First-principles data

orthorhombic perovskite PrInO$_3$ by r2SCAN+rVV10 => density ρ 7.34 g/cm^3, E$_{compound}$ − E$_{competing}$ phases -38 meV atom⁻¹
Y$_4$Se$_3$S$_2$ in C2/m, no. 12 by r2SCAN => rigidity modulus 36 GPa, Young's modulus 90 GPa
K$_2$AgBiCl$_6$ in Fm$\bar{3}$m, no. 225 by r2SCAN+rVV10 => density ρ 3.36 g/cm^3, E$_{compound}$ − E$_{competing}$ phases 81 meV atom⁻¹, E$_{coh}$ per atom 3.07 eV atom⁻¹
HgPb$_4$ in R$\bar{3}$m, no. 166 by r2SCAN+rVV10 => V/N 29.2 Å³/atom
hexagonal Cu₃Pt₂Tb in No. 191, (303̄1)-oriented surface by r2SCAN => surface formation energy 1.67 J m⁻²
AlHf$_4$N$_3$ in P6$_3$/mmc, no. 194 by PBEsol => bulk modulus B$_0$ 206 GPa
Ga$_2$SiTe in I$\bar{4}$2d, no. 122 by r2SCAN => elongation of the equilibrium crystal shape 1.08, flatness of the Wulff construction 1, largest {hkl} Wulff area fraction 32.3 %, area-averaged γ of the equilibrium crystal shape (ECS) 0.72 J m⁻², Wulff crystal sphericity 0.97
Li$_4$Pd$_2$Sn in P1, no. 1 by r2SCAN+rVV10 => formation enthalpy -0.43 eV atom⁻¹
Cu$_3$MgFe$_2$O$_8$ in C2/m, no. 12 by r2SCAN+U => magnetic moment per atom 0.50 Bohr magnetons per atom
GdPt(1 0 0) surface in Pnma, no. 62 by r2SCAN+rVV10 => surface formation energy 1.53 J m⁻²
ZrTaN$_3$ in Pnma, no. 62, missing N atom by the study of a defect (r2SCAN, against HSE06's band edges) => defect formation energy E$_f$ (E$_F$ at midgap, most favorable chemical potentials) -1.10 eV, mid-gap defect formation energy minimised over sites and allowed chemical potentials -1.10 eV
BaCaFeF$_7$ in P2$_1$/c, no. 14 by r2SCAN+U => rigidity modulus 24 GPa, Young's modulus 62 GPa
A15 Mo$_3$Sn(2 1 1) surface in Pm$\bar{3}$n, no. 223 by r2SCAN => surface formation energy 2.32 J m⁻²
monazite-type SrSeO$_4$ by r2SCAN+rVV10 => density ρ 4.46 g/cm^3, E$_{compound}$ − E$_{competing}$ phases -139 meV atom⁻¹, E$_{coh}$ per atom 4.56 eV atom⁻¹ [observed: density 4.25 g/cm³]
LaCoO$_3$ in C2/c, no. 15 by r2SCAN+U => rigidity modulus 59 GPa
Ba$_9$Y$_2$Si$_6$O$_{24}$ in R$\bar{3}$, no. 148 by r2SCAN+rVV10 (remark: with most of the surface rearranged) => elongation of the equilibrium crystal shape 1, flatness of the Wulff construction 1.13, largest {hkl} Wulff area fraction 53 %, area-averaged γ of the equilibrium crystal shape (ECS) 1.09 J m⁻², E$_{form}$ (5 nm NP) -3.253 eV atom⁻¹
Sc$_{10}$Ge$_3$Sb$_3$(10$\bar{1}$0) surface in P$\bar{6}$2m, no. 189 by r2SCAN+rVV10 => surface formation energy 1.40 J m⁻²
Al$_6$C$_3$N$_2$ in C2/m, no. 12 by r2SCAN => V/N 11.1 Å³/atom [observed: Al6C3N2 (R-3m): volume 11.08 Å³/atom (diffraction)]
ScV$_2$O$_6$ in P1, no. 1 by r2SCAN+U => V/N 11.9 Å³/atom
tetragonal Ir₂PrSb₂ in No. 129 by r2SCAN => V/N 21.6 Å³/atom
BaAu$_2$In$_2$(0 1 3) surface in Pnma, no. 62 by r2SCAN => work function 3.35 eV
CoNiPt$_2$(1 0 0) surface in P4/mmm, no. 123 by r2SCAN => surface formation energy 2.12 J m⁻²
Zr$_2$InN(0001) surface in P6$_3$/mmc, no. 194 by r2SCAN (remark: on the Zr side of (0001), nearest to Zr) => r2SCAN activation energy for dissociation of adsorbed H$_2$O 0.07 eV, H$_2$O dissociation TS energy (r2SCAN) -0.726 eV
Mg$_8$CrIr$_7$F$_{48}$ in R$\bar{3}$, no. 148 by r2SCAN => bulk modulus B$_0$ 32 GPa
Zr3O4Te2 in I4/mmm by r2SCAN => magnetic moment per atom 0.00 Bohr magnetons per atom
Cs$_2$SnP$_2$ in Ibam, no. 72 by r2SCAN+rVV10 => V/N 36.6 Å³/atom
Li$_2$SrCoO$_4$ in I$\bar{4}$2m, no. 121 by r2SCAN => magnetic moment per atom 0.62 Bohr magnetons per atom
InSiO$_3$ in P1, no. 1, nonmagnetic calculation by r2SCAN => V/N 12.7 Å³/atom
ZnV$_3$O$_8$ in Iba2, no. 45 by r2SCAN => bulk modulus B$_0$ 122 GPa
Ba15MgSn8O32 in Cm, (20-1) surface by r2SCAN => surface formation energy 0.56 J m⁻²
Bi$_{14}$MoO$_{24}$ in P1, no. 1 by r2SCAN => density ρ 8.50 g/cm^3, E$_{compound}$ − E$_{competing}$ phases -1 meV atom⁻¹, E$_{coh}$ per atom 4.11 eV atom⁻¹
Mn$_5$GeSi$_2$(1 0 0) surface in Cmcm, no. 63 by r2SCAN+rVV10 => surface formation energy 1.88 J m⁻²